crystal, space group, case, method, volume [Å³ per atom], expt.
Ba2TiRuO6, P4/mmm, -, PET-OMat-S (machine-learned potential), 13.2, -
galena (lead sulfide), -, -, SCAN, 26.4, volume 26.15 Å³/atom (diffraction)
ScPb₂TaO₆, "P4/mmm, no. 123", Pmmm initial structure, WC, 13.3, -
β-quartz germanium dioxide, -, -, LDA, 16.0, GeO2 (P42/mnm): volume 9.21 Å³/atom (diffraction)